Computed values

CHGNet 0.3.0 (machine-learned potential) predicts that CoGe in No. 221 has a longitudinal speed of sound in a polycrystal of 5.500 km/s, a transverse speed of sound in a polycrystal of 1.671 km/s and an elastic Debye temperature of 246.2 K. In the lab, CoGe (P213) shows a Debye temperature of 403 K (calorimetric, T^3 term of the low-temperature heat capacity). DFT (PBEsol) predicts that Mg2Si in Fm-3m has a longitudinal speed of sound in a polycrystal of 7.666 km/s, a transverse speed of sound in a polycrystal of 4.796 km/s and an elastic Debye temperature of 569.3 K. In the lab, Mg2Si (Fm-3m) shows a Debye temperature of 570 K (from elastic constants, resonant ultrasound). SevenNet-0 (machine-learned potential) gives Mg2Sn in Fm-3m (on the lattice of Mg2Ge) a longitudinal speed of sound in a polycrystal of 4.904 km/s, a transverse speed of sound in a polycrystal of 2.006 km/s and an elastic Debye temperature of 241.1 K. SevenNet-l3i5 (machine-learned potential) predicts that NbIr3 in Pm-3m has a longitudinal speed of sound in a polycrystal of 4.984 km/s, a transverse speed of sound in a polycrystal of 2.426 km/s and an elastic Debye temperature of 327.7 K. PBE+D3 gives GaP in No. 166 a longitudinal speed of sound in a polycrystal of 6.009 km/s, a transverse speed of sound in a polycrystal of 3.550 km/s and an elastic Debye temperature of 424.2 K. Experimentally, GaP (F-43m) has a longitudinal speed of sound of 6.32 km/s (298 K) and a transverse speed of sound of 3.75 km/s. Experimentally, GaP (sphalerite, F-43m) has a Debye temperature of 446 K. DFT (PBEsol) gives Fe$_{2}$TaSc in No. 225 a longitudinal speed of sound in a polycrystal of 5.607 km/s, a transverse speed of sound in a polycrystal of 2.981 km/s and an elastic Debye temperature of 412.7 K. DFT-LDA gives rock-salt SnSe in No. 225 a longitudinal speed of sound in a polycrystal of 4.141 km/s, a transverse speed of sound in a polycrystal of 2.349 km/s and an elastic Debye temperature of 262.1 K. Experiment gives SnSe (Pnma) a transverse speed of sound of 1250 m/s (ultrasonic pulse echo) and a Debye temperature of 189 K (polycrystal, calorimetric, T^3 term of the low-temperature heat capacity). Experiment gives SnSe (α, Pnma) a longitudinal speed of sound of 2717 m/s, or 2.717 km/s. EAM (force field) gives Co$_{2}$Zr in No. 227 a longitudinal speed of sound in a polycrystal of 5.451 km/s, a transverse speed of sound in a polycrystal of 2.771 km/s and an elastic Debye temperature of 384.7 K. In the lab, it shows a Debye temperature of 420 K (from elastic constants).